Simulation summary

InAlSn (space group Pm)
functional: DFT-r2SCAN
calculated band gap: 0.00 eV

Be7Si2O11 (space group Pna2_1)
functional: DFT-r2SCAN
calculated band gap: 7.15 eV

HfPdBi2O6 (space group P2_1/c)
functional: r2SCAN+rVV10
calculated band gap: 1.00 eV

antiperovskite Mg3SbN
functional: r2SCAN+rVV10
calculated band gap: 1.22 eV
lab value: Mg3SbN (Pm-3m): smallest direct gap = 1.3 eV (film, 295 K, optical absorption onset)

TbFeSi (space group I41md)
functional: DFT-r2SCAN
remark: 4f levels left out
calculated band gap: 0.00 eV

Pd2La2O7 (space group Fd-3m)
functional: DFT-HSE06
calculated band gap: 2.04 eV

Rb3FrO (space group Pm-3m)
functional: DFT-HSE06
calculated band gap: 0.00 eV

PtY2O5 (space group C2/c)
functional: DFT-r2SCAN
calculated band gap: 2.20 eV

Bi4Sn2AuNi (space group R-3m)
functional: r2SCAN+rVV10
calculated band gap: 0.00 eV

GeV2O7 (space group P2_1/c)
functional: r2SCAN+rVV10
calculated band gap: 2.87 eV

Cu2V2La (space group P3m1)
functional: DFT-r2SCAN
calculated band gap: 0.00 eV

Co2CuSe3 (space group P2_1/m)
functional: r2SCAN+rVV10
calculated band gap: 0.00 eV